Computed values

Compound  Symmetry  Case  Method  Remark  Result  experiment
alpha-Ti  P63/mmc  -  r²SCAN  -  B0 120 GPa  bulk modulus = 107.3 GPa (300 K)
Ga3AlO6  Cm  -2% uniaxial strain along [010]  HSE06@PBE  -  theoretical bandgap energy 4.55 eV  Al0.5Ga1.5O3 (alloy, monoclinic beta, C2/m): band gap = 5.15 eV (film, XPS energy loss onset)
Cu1 Ga1 O8 W2  P2, No. 3  -  PET-OMat-S (machine-learned potential)  -  B0 150 GPa  -
delafossite-type copper tantalum nitride  -  -  PET-OMAD-S (machine-learned potential)  -  volume 12.2 A^3/atom  volume = 12.38 Å³/atom (293 K, diffraction)
ordered PbTe0.75Se0.25  Pm-3m, No. 221  [110] axis strained uniaxially by +2%  PET-MAD-S 1.6 (machine-learned potential)  -  volume 34.1 A^3/atom  -
Ag2 Co1 S4 Sn1  Fmm2, No. 42  -  GGA-PBEsol  -  net magnetic moment μ 0.00 Bohr magnetons per atom  -
ordered PtGe0.5Si0.5  Pmma, No. 51  -  GGA-PBE  doubtful  density of states within about 0.2 eV of the Fermi energy 0.184 states/eV per atom  -
Nb1 S4 Sc1  P-6m2, No. 187  -  PBE+D3(BJ)  -  wavenumber of the lowest-lying optical phonon at the Brillouin zone centre (negative if imaginary) -41.95 cm-1  -
ordered CaW0.5Mo0.5O4  C2, No. 5  -  PET-MAD-S 1.6+D3(BJ) (machine-learned potential)  -  B0 78 GPa  -
magnesium tin nitride  P3m1, No. 156  -  PW91  -  volume 14.8 A^3/atom  -
Ag1 Bi1 Cl4  -  freestanding sheet, +4% uniaxial strain along the shortest lattice vector, other dimensions fixed  HSE06@PBE  -  theoretical direct band gap 2.936 eV  -
Bi1 O1 Sb1 Zn1  P4/nmm, No. 129  external pressure of 3 GPa  GGA-PBEsol  -  volume 19.1 A^3/atom  -
In7P2As5  R3m  -  GFN1-xTB (tight binding)  -  G_VRH 16.22 GPa; modulus of elasticity (Hill average) 44.42 GPa; elastic modulus C11 82.17 GPa; elastic modulus C12 45.63 GPa; elastic modulus C13 41.34 GPa; elastic modulus C33 88.14 GPa  -
lutetium orthotantalate  Cmmm, No. 65  -  GGA-PBEsol  doubtful  hole effective mass (harmonic mean over directions) 3.167 m₀  -
lanthanum lutetium oxide  P3m1, No. 156  -2% equibiaxial strain in (0001)  DFT-LDA  -  theoretical direct band gap 4.309 eV  LaLuO3 (Pnma): optical gap = 5.6 eV (at an unstated temperature, on a single crystal)
GeS  -  sheet  GGA-PBEsol  without LO-TO splitting  highest optical phonon frequency at Γ 330 cm-1  -